ThRuP (I4_1md, #109); DFT (r2SCAN); ΔEf: -1.14 eV atom⁻¹
Li4CdP2 (R3m, #160); r2SCAN+rVV10 with independent particles and r2SCAN+rVV10's gap, where absorption reaches 1 per μm; optical absorption edge taken at α = 1 μm⁻¹: 1.58 eV
KPbLaF6 (P-6, #174); r2SCAN+rVV10; magnetic moment: 0.00 μB/atom
MoO3·H2O (Ama2); r2SCAN+D4; density: 3.52 g cm⁻³; formation energy with respect to competing phases: 19 meV per atom [measured: H2MoO4 (phase not stated): density = 3.112 g/cm³]
SrCu (P6_3/mmc, #194); DFT (PBEsol); room-temperature resistivity: 12.7 μΩ cm
SiB2O5 (R32, #155); r2SCAN+rVV10; density: 1.87 g cm⁻³; formation energy with respect to competing phases: 56 meV per atom; cohesive energy Ec: 6.66 eV atom⁻¹
Li2PdSb (F-43m); phonons alone in r2SCAN, at 300 K; electronic mean free path ℓ at room temperature calculated with r²SCAN: 8.8 nm
scheelite-type BaMoO4; DFT (r2SCAN); volume per atom: 16.8 Å3/atom [measured: volume = 16.67 Å³/atom (298 K, diffraction)]
BaPt3B2 (P6/mmm, #191); DFT (PBE); volume per atom: 15.3 Å3/atom
Sc2NS (P6_3/mmc, #194); DFT (r2SCAN); r2SCAN plasma frequency: 3.85 eV; ρ(300 K) for 8 nm × 8 nm wire from r2SCAN: 27.9 μΩ cm; phonon-limited resistivity at 77 K from the Ziman formula (r2SCAN): 1.38 μΩ cm; phonon-limited (1/ρ)(dρ/dT) at room temperature: 0.45 % per K; Drude relaxation time at room temperature (r2SCAN): 12.1 fs; resistivity ratio of the least conductive to the most conductive direction at the r2SCAN level: 8.29
V2O5 (Pnma, #62); r2SCAN+rVV10; volume per atom: 12.4 Å3/atom [measured: V2O5 (Pmmn): volume = 12.80 Å³/atom (292 K, diffraction)]
Li4OBr2 (P-6, #174); r2SCAN+rVV10; ΔEf: -1.73 eV atom⁻¹
LiSbSi2O6 (C2/c); r2SCAN+rVV10; volume per atom: 11.4 Å3/atom
Zn2H3(BF4) (Cm, #8); DD-RSH-CAM with spin-orbit coupling; computed smallest vertical gap relative to the band gap Eg, both from DD-RSH-CAM: 0.25 eV
Pb3Sb2Te6 (C2/m, #12); r2SCAN+rVV10; density: 7.04 g cm⁻³; formation energy with respect to competing phases: 25 meV per atom; cohesive energy Ec: 3.02 eV atom⁻¹
Li6MgTiN4 (I-4, #82); DFT (r2SCAN); ΔEf: -0.94 eV atom⁻¹
Cs2OsO4F2 (Cmc2_1, #36); DFT (r2SCAN); density: 5.24 g cm⁻³; formation energy with respect to competing phases: -73 meV per atom; cohesive energy Ec: 4.42 eV atom⁻¹
Sr3In3N (Cmcm); r2SCAN+rVV10; magnetic moment: 0.00 μB/atom
K2Li2Th3P4 (P3m1, #156); DFT (r2SCAN); volume per atom: 27.9 Å3/atom
MgHg5Zn2 (Amm2, #38); DFT (r2SCAN); volume per atom: 21.8 Å3/atom
CdIn2Te3 (P3m1, #156); r2SCAN+rVV10; ΔEf: -0.40 eV atom⁻¹
Ge2TeSe (P2_1/m, #11); r2SCAN+rVV10; effective mass of electrons: 0.25 m₀
ZnC2H6 (Pnnm, #58); r2SCAN+rVV10; magnetic moment: 0.00 μB/atom
B2 PdAl (Pm-3m); DFT (PBEsol); ratio of the largest to the smallest principal resistivity: 1.00; phonon-limited electrical resistivity at room temperature in the lowest-resistivity direction: 7.93 μΩ cm; square-wire resistivity ρ (w = 8 nm, T = 300 K): 19.3 μΩ cm; Drude transport lifetime τtr at room temperature: 9.4 fs; PBEsol plasma energy: 8.11 eV; ρph(77 K) from Ziman's resistivity formula: 1.50 μΩ cm